First-principles data

Crystal & Symmetry & System & Method & Remark & Result & expt. \\
\hline
TiSeTe & F$\bar{4}$3m & - & LAK & - & average DOS within approximately ±0.4 eV of the Fermi level 0.398 states/eV per atom & - \\
ordered Al$_{0.5}$In$_{1.5}$O$_3$ & R3 & - & SevenNet-0 (machine-learned potential) & - & atomic volume 12.0 Å³/atom & - \\
Hf3TeSe2H3I3 & Cm & - & SevenNet-l3i5+D3(BJ) (machine-learned potential) & - & atomic volume 20.2 Å³/atom & - \\
Rh3Co & Pm-3m & - & HISS & - & computed VBM–CBM gap 0.00 eV & - \\
Al$_4$Rh$_2$Cu & Cmmm & - & PBEsol & - & bulk resistivity at room temperature 32.6 uOhm cm & - \\
VMg$_3$O$_4$ & P2/c & ε$_{biax}$ = -3.6% in the (100) plane & PBEsol & - & atomic volume 8.9 Å³/atom & - \\
SbAs3O2S4 & Cm & - & MACE-MPA-0+D3(BJ) (machine-learned potential) & doubtful: the cell and its end members may not have kept one structure & mixing energy relative to As$_2$OS$_2$ and Sb$_2$OS$_2$ in the Cmc21 structure 22.93 meV atom⁻¹ & - \\
Mg$_2$CaP$_2$ & P$\bar{3}$m1 & - & MACE-MPA-0 (machine-learned potential) & - & atomic volume 21.5 Å³/atom & - \\
β-PtO2 & Pnnm & -4.5% uniaxial strain along [001], other dimensions held & AM05 & - & energy difference ΔE with respect to the unstrained lattice 32.14 meV atom⁻¹; σ$_{uniaxial}$ (tensile > 0) -21.50 GPa & - \\
NiTe & R3m & - & HSEsol & - & computed VBM–CBM gap 0.00 eV & - \\
CuGa3P2Te2 & P-4m2 & - & MACE-MPA-0 (machine-learned potential) & without LO-TO splitting & highest-frequency Γ mode without LO–TO splitting 331 cm^-1 & - \\
rhombohedral lanthanum orthoferrite & R$\bar{3}$c & ε$_{biax}$ = +1.2% in the (0001) plane & BEEF-vdW & - & atomic volume 12.3 Å³/atom & unstrained LaFeO3 (Pnma): volume = 12.14 Å³/atom (275 K, diffraction) \\
Ca2ZnCd3Ga2Al2 & C2 & +0.75% shear strain between [001] and [010] & r2SCAN & - & average distance from each atom to its closest neighbor 2.718 angstrom; min. Ca–1NN distance 3.227 angstrom; first-shell Ca bond distance (max.) 3.748 angstrom & - \\
NaCl-type strontia & - & ε$_{biax}$ = -1.2% in the (110) plane & PBEsol & - & total (electronic + ionic) dielectric constant 18.4 & unstrained SrO (Fm-3m): static permittivity = 13.3 (273 K, at 2 MHz) \\
Cu$_2$LaSiAs & I4mm & - & BLYP & - & E$_f$ -0.50 eV atom⁻¹ & - \\
SnWS4 & R3m & - & HSE06+D3(BJ) & - & E$_f$ -0.54 eV atom⁻¹ & - \\